HfTi3O8 [C222] was studied in GFN1-xTB (tight binding) (remark: doubtful), where its electron band mass equals 1.19 m0.
GeSi2O6 [C2] (biaxially strained by -0.5% in the (001) plane) was studied in hybrid DFT (HSE06), where its calculated E_gap equals 6.82 eV.
Al2GeSiO7 [Cm] was studied in DFT (PBE), where its smallest first-neighbour distance of silicon equals 1.597 angstrom and its longest Si–neighbour distance in the first coordination sphere equals 1.703 angstrom.
ZrTiO4 (zirconium titanate) [Cm] (+1.6% uniaxial deformation along [010]) was studied in GLLB-SC, where its electron band mass equals 7.39 m0.
Within DFT (r2SCAN), A15 V3Ge [Pm-3n] (at the lattice parameters of V3Si) is found to have a density of states N(E) averaged over approximately EF ± 0.2 eV of 1.228 states/eV per atom, an electron spin polarization in an energy window around EF of -21.24 % and a largest single-site spin moment (m_max) of 0.151 μ_B.
Within DFT (PBE), Ni3Fe [R-3m] is found to have a magnetization M of 1.10 μ_B/atom. Experimentally, Ni3Fe (Cu3Au type, Pm-3m) has a saturation moment per atom of 1.2 μB (0 K, ordered state).
ZrTiN2O [Cm] was studied in hybrid DFT (HSE06), where its calculated E_gap equals 2.35 eV.
GeSi3O8 [C2/m] ((001) in-plane biaxial strain of -2.4%, no out-of-plane cell relaxation) was studied in DFT (PBEsol), where its elastic strain energy equals 21.98 meV per atom and its mean in-plane stress (negative in compression) equals -18.37 GPa.
Within PW91, WMoN2 [P-3m1] (biaxially strained by -1.5% in the (0001) plane) is found to have a density of states N(E) averaged over approximately EF ± 0.2 eV of 0.453 states/eV per atom and an average vF of 7.249 10⁵ m/s.
Eu5Ge2Bi2 [Cmce] was studied in PBE+U, where its magnetization M equals 4.02 μ_B/atom.
B2 cobalt aluminide [Pm-3m] (+2.25% uniaxial deformation along [001]) was studied in PW91, where its density of states N(E) averaged over approximately EF ± 0.2 eV equals 0.429 states/eV per atom.
Within DFT (PBE), GaSc2N3 [P3m1] (remark: doubtful) is found to have a hole effective mass (harmonic mean over directions) of 2.734 m0.
AuCrO2 [C2/m] was studied in DFT (PBEsol), where its mass density equals 10.08 g/cc, its mean NN distance equals 2.004 angstrom, its a equals 5.006 angstrom, its length of lattice vector b equals 2.975 angstrom, its lattice constant c equals 6.415 angstrom and its conventional-cell β equals 104.2 °.
Within PET-OMat-S (machine-learned potential), ReMoO6 [P4mm] is found to have a wavenumber of the lowest-lying optical phonon at the Brillouin zone centre (negative if imaginary) of 80.50 cm⁻¹.
Within DFT (PBEsol), GeSiN2O [P2_1] (+1% uniaxial deformation along [010]) (remark: doubtful) is found to have a longest O–neighbour distance in the first coordination sphere of 1.779 angstrom.
KInSe2 [P-4m2] was studied in SevenNet-l3i5 (machine-learned potential) (remark: without LO-TO splitting), where its highest-frequency Γ mode without LO–TO splitting equals 180 cm⁻¹.
Sc2O3 [R-3c] (at 4 GPa) was studied in DFT (PBEsol), where its calculated E_gap equals 4.22 eV. In the lab, Sc2O3 (cubic, Ia-3) at ambient pressure shows a band gap of 6.0 eV.
Within DFT (PBE), Ta2MoOs [Fm-3m] (biaxially strained by +3% in the (001) plane) is found to have a mass density of 15.69 g/cc, a mean NN distance of 2.815 angstrom, a smallest first-neighbour distance of molybdenum of 2.815 angstrom, a longest Mo–neighbour distance in the first coordination sphere of 2.815 angstrom and an out-of-plane strain ε⊥ for the (001) orientation of -1.694 %.
4H-zinc sulfide [P6_3mc] was studied in DFT (r2SCAN), where its volume equals 19.6 Å³ per atom. Experiment gives ZnS (P63mc) a volume of 19.81 Å³/atom (4-layer polytype, diffraction).
CrCoTe2 [P-3m1] was studied in DFT (PBE), where its density of states N(E) averaged over approximately EF ± 0.2 eV equals 0.585 states/eV per atom, its average vF equals 3.019 10⁵ m/s, its electron spin polarization in an energy window around EF equals 3.10 % and its largest single-site spin moment (m_max) equals 3.168 μ_B.
Within PET-OMat-S (machine-learned potential), PtAl2 (platinum dialuminide) [I4/mcm] is found to have a modulus of rigidity (Hill average) of 31.48 GPa, a VRH Young's modulus of 87.77 GPa, a single-crystal elastic constant C11 of 167.8 GPa, a single-crystal elastic constant C12 of 142.3 GPa, a single-crystal elastic constant C13 of 81.31 GPa and a single-crystal elastic constant C33 of 309.4 GPa.
bcc tantalum (+2.4% uniaxial deformation along [110]) was studied in DFT (r2SCAN), where its mass density equals 16.46 g/cc, its mean NN distance equals 2.844 angstrom, its smallest first-neighbour distance of tantalum equals 2.844 angstrom, its longest Ta–neighbour distance in the first coordination sphere equals 2.903 angstrom and its average transverse strain equals -0.757 %. Experiment gives unstrained Ta (Im-3m) a density of 16.6 g/cm³ (bulk).
PtPdSi [P-62m] (biaxially strained by -1.5% in the (0001) plane) was studied in r²SCAN+SOC, where its volume equals 14.3 Å³ per atom.
Zn6HgTe7 [R3m] was studied in Stillinger-Weber (force field), where its modulus of rigidity (Hill average) equals 18.98 GPa, its VRH Young's modulus equals 50.53 GPa, its single-crystal elastic constant C11 equals 78.46 GPa, its single-crystal elastic constant C12 equals 37.70 GPa, its single-crystal elastic constant C13 equals 34.82 GPa and its single-crystal elastic constant C33 equals 77.62 GPa.
Within DFT (r2SCAN), TiWCo4 [Pmma] (remark: doubtful) is found to have a volume of 12.4 Å³ per atom.
Within SevenNet-l3i5 (machine-learned potential), NbReB [Fmmm] (remark: without LO-TO splitting) is found to have a highest-frequency Γ mode without LO–TO splitting of 580 cm⁻¹.
Within hybrid DFT (HSE06), cubic cadmium sulfide [F-43m] is found to have a calculated E_gap of 2.16 eV. In the lab, it shows a band gap of 2.4 eV (zincblende, 300 K, direct).
La2FeSiO6 [P-1] was studied in PBE+U, where its volume equals 11.7 Å³ per atom.
Sn3SiC4 [P-43m] was studied in DFT (PBE), where its calculated min. direct gap equals 1.776 eV.
zinc-blende gallium nitride [F-43m] was studied in SCAN, where its hole effective mass (harmonic mean over directions) equals 0.364 m0. Experiment gives GaN (wurtzite, P63mc) a hole mass of 0.8 m_e (approximate).
Within rSCAN, HfWZr2S8 [C2/m] (remark: doubtful: it includes the strain energy of another functional's geometry) is found to have a formation energy from the elements of -1.47 eV atom⁻¹.
Within SevenNet-l3i5 (machine-learned potential), Pb3HfTi2O9 [P4mm] (remark: doubtful: it relaxed to a cell whose proportions differ from the given one's by over 8%) is found to have a volume of 14.2 Å³ per atom.